[MEAM (force field)] Pt2Mo-type Ni2V, (100) facet, 5.1 Å thick layer: surface energy = 2.4 J/m²
[revTPSS] rhombohedral Zn2CdMg2O5 (space group R3m, No. 160), neutral Zn vacancy (site 1 of 2), 30 atoms per supercell: net spin moment of the cell = 1.986 μB, largest spin moment on one atom = 0.377 μB
[r²SCAN+rVV10] GeAs, sheet: electron affinity = 3.7 eV
[r2SCAN] TiW3Al2C2 (space group P3m1), (11-20) surface, 7.5 Å film: density of states within about 0.2 eV of the Fermi level = 0.562 states/eV per atom
[optB86b-vdW] Ni2In-type CoMnGe, (11-20) facet, 8.2 Å thick layer: density of states within about 0.2 eV of the Fermi level = 0.883 states/eV per atom, spin polarisation near the Fermi level = -15.15 %, largest spin moment on one atom = 2.934 μB
[r2SCAN] Pd2Si (space group P-62m), Al substituting for Si (site 2 of 2), 11.1% Al: density of states within about 0.4 eV of the Fermi level = 0.229 states/eV per atom
[r2SCAN] rutile-type ZnF2, neutral F self-interstitial, 24 atoms per supercell: calculated widest gap near the Fermi level = 3.226 eV, calculated gap between filled and empty levels = 1.100 eV; vs measured: undoped ZnF2 (P42/mnm): band gap 7.0 eV
[HSE06] orthorhombic Ti2CaBaO6 (space group Amm2, No. 38), Cs substitutional on Ba, 1 out of 4: calculated gap between filled and empty levels = 0.000 eV
[r2SCAN] tetragonal NiTiSi4 (space group P4/mmm, No. 123), (101) facet, 12.6 Å thick layer: mean distance to the nearest neighbour = 2.365 Å, distance between the film's outermost nuclei = 11.06 Å, shortest distance between two atoms = 2.304 Å
[PBE+D3(BJ)] monoclinic WSSe (space group Cm, No. 8): calculated widest gap near the Fermi level = 0.825 eV, calculated gap between filled and empty levels = 0.825 eV; vs measured: WSSe (P3m1): optical gap 1.84 eV (film, 1 layer, photoluminescence band centre)
[rigid-ion Morse (force field)] Al4MgZnO8 (space group F-43m): bulk modulus = 219 GPa
[PBEsol] Co2Zn11 (space group I-43m), Ni substituting for Zn (site 1 of 3), 1 in 22 (remark: doubtful): density of states within about 0.4 eV of the Fermi level = 0.471 states/eV per atom, spin polarisation near the Fermi level = -8.99 %